Formula & Symmetry & Case & observed & Theory & Remark & Result \\
\hline
NbWTa2S3Te3Se2 & P3m1 & -3% biaxial strain in the (0001) plane, other dimensions held & - & DFT-r2SCAN & - & DOS within ~0.4 eV of E$_F$ 0.656 states/eV per atom \\
LaFe3B4O12 & R32 & - & - & DFT-HSE06 & not the ground state & calculated E$_{gap}$ 3.38 eV \\
geikielite (MgTiO$_3$) & R$\bar{3}$ & - & - & PET-OMat-S (machine-learned potential) & - & shear modulus (VRH average) 83.30 GPa; isotropic Young's modulus in the Voigt–Reuss–Hill (VRH) scheme 212.8 GPa; elastic stiffness coefficient c$_{11}$ 309.5 GPa; elastic stiffness coefficient c$_{12}$ 130.7 GPa; elastic stiffness coefficient c$_{13}$ 81.77 GPa; elastic stiffness coefficient c$_{33}$ 246.0 GPa \\
monoclinic lithium tantalum niobium oxide (Li$_2$TaNbO$_6$) & C2/c & - & - & HSE06@PBE & - & calculated E$_{gap}$ 5.81 eV \\
AgCo & R-3m & - & - & DFT-PBEsol & - & volume per atom 13.7 Å3/atom \\
In$_2$Ga$_4$Se$_3$S$_3$ & - & two-dimensional (2D) nanosheet, uniaxial ε = +3% along the shortest lattice translation & - & DFT-PBEsol & - & lattice parameter along the a axis 3.850 angstrom; b 19.31 angstrom; mean nearest-neighbour distance 2.410 angstrom; vertical distance between the top and bottom atoms 4.920 angstrom; longest Ga–X distance (X = first-shell neighbor) 2.603 angstrom; in-plane transverse strain -0.760 % \\
Ga2TeSe & P-6m2 & at 4 GPa & GaTe0.5Se0.5 (alloy, monoclinic, C2/m): band gap = 1.8 eV (nanostructure, photoluminescence) & GLLB-SC & - & calculated direct band gap 0.629 eV \\
Heusler LiAg$_2$In & - & - & - & DFT-PBEsol & - & formation energy -0.24 eV per atom \\